First-principles data

- Fr₂CuF₅ (P4/mmm, No. 123): mBEEF spin polarisation near the Fermi level 70.59 %, maximum atom-resolved spin moment 1.105 Bohr magnetons
- Ga₄BP₅ (R3m, No. 160), pressurized to 9 GPa: RS-DDH calculated VBM–CBM gap 1.45 eV
- Co₇Ni (Fm-3m, No. 225): DFT (PBEsol) average volume per atom 10.4 A^3/atom
- MgNi6As4 (P-6m2): PET-OMat-S (machine-learned potential) stiffness matrix element C44 25.87 GPa, isotropic Poisson ratio (VRH) 0.388, polycrystalline longitudinal sound velocity 4.913 km s⁻¹, vt (polycrystal) 2.100 km s⁻¹, Debye temperature derived from elastic moduli 295.5 K
- NiAs-type VS, pressurized to 7.5 GPa: DFT (PBEsol) average volume per atom 12.3 A^3/atom [observed: VS (P63/mmc) at ambient pressure: volume 14.21 Å³/atom (diffraction)]
- CdZnO₂ (I4₁/amd, No. 141): DFT (PBEsol) average volume per atom 11.5 A^3/atom
- Li3AgY4Se8 (P-3m1): DFT (r2SCAN) average volume per atom 23.6 A^3/atom
- BeAg₂SiTe₃S (P1, No. 1): MACE-MPA-0 (machine-learned potential) formation energy per atom -0.23 eV/atom
- Ti₅Co₄Al (P4/mmm, No. 123), -2% equibiaxial strain in (110): WC (remark: doubtful) net magnetization 0.23 μB per atom
- Si₃Ge₅ (P-43m, No. 215): DFT (LDA) average volume per atom 21.5 A^3/atom
- Ir5GaAl4 (P4/mmm): hybrid DFT (HSE06) density of states within about 0.2 eV of the Fermi energy 0.170 states/eV per atom, GH 125.1 GPa, Hill Young's modulus EH 322.7 GPa, stiffness matrix element C11 411.6 GPa, stiffness matrix element C12 177.2 GPa, stiffness matrix element C13 180.2 GPa
- HRhS2 (Pmn21), -0.8% biaxial strain in the (010) plane: r²SCAN+rVV10 strain energy per atom 1.220 meV atom⁻¹, average in-plane stress (σxx + σyy)/2 (tensile > 0) -1.515 GPa